- hexagonal Al1 La3 Mg1 Te7 (space group P6₃): r²SCAN+rVV10 modulus of rigidity 18.5 GPa, modulus of elasticity 48.2 GPa, Poisson's ratio ν 0.30, volumetric mass density 5.91 g/cm^3, K 39.7 GPa, universal anisotropy index A^U 1.4
- orthorhombic Au1 Ga2 La1 (space group Cmcm): r2SCAN modulus of rigidity 41.5 GPa, modulus of elasticity 108 GPa, Poisson's ratio ν 0.30, volumetric mass density 8.94 g/cm^3, K 87.5 GPa, universal anisotropy index A^U 0.33
- hexagonal Cu4 Ga6 La1 (space group P6̄m2): r2SCAN modulus of rigidity 40.3 GPa, modulus of elasticity 107 GPa, Poisson's ratio ν 0.32, volumetric mass density 7.66 g/cm^3, K 98.8 GPa, universal anisotropy index A^U 0.22
- monoclinic Fe1 Ge1 Se1 (space group P2₁/c): r2SCAN modulus of rigidity 105 GPa, modulus of elasticity 248 GPa, Poisson's ratio ν 0.18, volumetric mass density 7.44 g/cm^3, K 128 GPa, universal anisotropy index A^U 0.33
- triclinic C₁₄H₁₈N₂O (space group P1̄): r²SCAN+rVV10 modulus of rigidity 5.0 GPa, modulus of elasticity 13.1 GPa, Poisson's ratio ν 0.31, volumetric mass density 1.31 g/cm^3, K 10.9 GPa, universal anisotropy index A^U 3.2
- orthorhombic Ba2 Hf1 Se5 Zn1 (space group Cmc2₁): r²SCAN+rVV10 modulus of rigidity 24.0 GPa, modulus of elasticity 61.1 GPa, Poisson's ratio ν 0.27, volumetric mass density 6.10 g/cm^3, K 43.7 GPa, universal anisotropy index A^U 0.72
- filled skutterudite Co₄InSb₁₂: r2SCAN modulus of rigidity 57.9 GPa, modulus of elasticity 143 GPa, Poisson's ratio ν 0.24, volumetric mass density 7.90 g/cm^3, K 90.4 GPa, universal anisotropy index A^U 0.28
- SrVO3 (space group P-1): r²SCAN+U modulus of rigidity 31.0 GPa, modulus of elasticity 80.9 GPa, Poisson's ratio ν 0.30, volumetric mass density 4.29 g/cm^3, K 62.3 GPa, universal anisotropy index A^U 1.9 [measured: SrVO3 (Pm-3m): shear modulus 90 GPa, Young's modulus 224 GPa]